Computed values

| compound | symmetry | system | functional | result | experiment |
|---|---|---|---|---|---|
| Ga₅Sb₃Se₃ | Pmm2 | - | DFT-r2SCAN | ρ 5.105 g/cm³; mean nearest-neighbour (NN) spacing 2.477 Å; lattice parameter along the a axis 4.162 Å; unit-cell edge length b 12.41 Å; length of lattice vector c 5.986 Å; mean bond length between the Sb site and its 4 nearest neighbours 2.627 Å | - |
| WHfSe3Te | P3m1 | - | rVV10 | ρ 8.235 g/cm³; mean nearest-neighbour (NN) spacing 2.700 Å; lattice parameter along the a axis 3.544 Å; length of lattice vector c 26.94 Å; mean bond length between the Hf site and its 6 nearest neighbours 2.784 Å | - |
| KRb₃Ag₄Se₄ | I4mm | - | DFT-HSE06 | ρ 5.122 g/cm³; mean nearest-neighbour (NN) spacing 3.017 Å; lattice parameter along the a axis 6.543 Å; length of lattice vector c 15.79 Å; K–neighbour distance averaged over the 9 closest atoms 3.451 Å; Rb–neighbour distance averaged over the 9 closest atoms 3.515 Å | - |
| HfGeO4 | I-4m2 | - | DFT-r2SCAN | ρ 7.127 g/cm³; mean nearest-neighbour (NN) spacing 1.921 Å; lattice parameter along the a axis 3.816 Å; length of lattice vector c 10.08 Å; mean bond length between the Ge site and its 6 nearest neighbours 1.921 Å | - |
| NaZr2BiTe2 | R-3m | - | DFT-r2SCAN | ρ 6.589 g/cm³; mean nearest-neighbour (NN) spacing 3.001 Å; lattice parameter along the a axis 4.215 Å; length of lattice vector c 32.91 Å; mean bond length between the Bi site and its 6 nearest neighbours 2.938 Å | - |
| Ti₃S₂Se₄ | P3̄m1 | - | r2SCAN+rVV10 | ρ 4.581 g/cm³; mean nearest-neighbour (NN) spacing 2.506 Å; lattice parameter along the a axis 3.495 Å; length of lattice vector c 17.94 Å; mean bond length between the Ti site and its 6 nearest neighbours 2.506 Å | - |
| CuZrSe₂ | P3̄m1 | - | DFT-r2SCAN | ρ 6.765 g/cm³; mean nearest-neighbour (NN) spacing 2.648 Å; lattice parameter along the a axis 3.766 Å; length of lattice vector c 6.248 Å; mean bond length between the Cu site and its 6 nearest neighbours 2.618 Å | - |
| Mg₂AuN | R3m | - | DFT-r2SCAN | ρ 7.555 g/cm³; mean nearest-neighbour (NN) spacing 2.297 Å; lattice parameter along the a axis 3.166 Å; length of lattice vector c 19.72 Å; mean bond length between the Mg site and its 3 nearest neighbours 2.101 Å | - |
| BaMg₂Sb₂ | Fddd | - | DFT-r2SCAN | ρ 4.283 g/cm³; mean nearest-neighbour (NN) spacing 2.944 Å; lattice parameter along the a axis 9.562 Å; unit-cell edge length b 11.80 Å; length of lattice vector c 11.80 Å; mean bond length between the Sb site and its 4 nearest neighbours 2.854 Å | BaMg2Sb2 (Al2CaSi2 type, P-3m1): density = 4.47 g/cm³ (X-ray density) |
| AgCuZnSiTe₃Se | P1 | - | DFT-HSE06 | ρ 5.566 g/cm³; mean nearest-neighbour (NN) spacing 2.487 Å; lattice parameter along the a axis 6.010 Å; unit-cell edge length b 6.055 Å; length of lattice vector c 7.279 Å; Se–neighbour distance averaged over the 4 closest atoms 2.494 Å | - |
| anti-ReO3 Cu₃N | - | +0.75% biaxial strain in the (001) plane | DFT-HSE06 | ρ 6.035 g/cm³; mean nearest-neighbour (NN) spacing 1.913 Å; shortest N–neighbor distance in the first coordination shell 1.903 Å; longest N bond length in the first coordination shell 1.923 Å; out-of-plane strain ε⊥ for the (001) orientation -0.331 % | unstrained Cu3N (cubic, Pm-3m): density = 6.12 g/cm³ (calculated density) |
| Ag2AlGaS4 | I-4 | - | DFT-r2SCAN | ρ 4.281 g/cm³; mean nearest-neighbour (NN) spacing 2.339 Å; lattice parameter along the a axis 5.745 Å; length of lattice vector c 10.36 Å; Ga–neighbour distance averaged over the 4 closest atoms 2.285 Å; Al–neighbour distance averaged over the 4 closest atoms 2.260 Å | - |
| TiTaNbIr | F4̄3m | -0.5% biaxial strain in the (001) plane | DFT-r2SCAN | ρ 13.29 g/cm³; mean nearest-neighbour (NN) spacing 2.753 Å; shortest Nb–neighbor distance in the first coordination shell 2.753 Å; longest Nb bond length in the first coordination shell 2.753 Å; out-of-plane strain ε⊥ for the (001) orientation 0.448 % | - |
| L10 PdZn | - | - | DFT-PBEsol | ρ 10.40 g/cm³; mean nearest-neighbour (NN) spacing 2.614 Å; lattice parameter along the a axis 3.082 Å; length of lattice vector c 2.887 Å; mean bond length between the Zn site and its 12 nearest neighbours 2.737 Å | a = 2.899, c = 3.346 Å (diffraction) |
| In₂GeS | I4̄2d | - | DFT-r2SCAN | ρ 4.991 g/cm³; mean nearest-neighbour (NN) spacing 2.611 Å; lattice parameter along the a axis 6.010 Å; length of lattice vector c 12.32 Å; Ge–neighbour distance averaged over the 4 closest atoms 2.597 Å | - |
| Ga₂Al₂P₃Sb | C2 | - | DFT-r2SCAN | ρ 3.794 g/cm³; mean nearest-neighbour (NN) spacing 2.404 Å; lattice parameter along the a axis 12.57 Å; unit-cell edge length b 5.637 Å; length of lattice vector c 5.636 Å; cell angle beta (conventional cell) 116.6 degrees | - |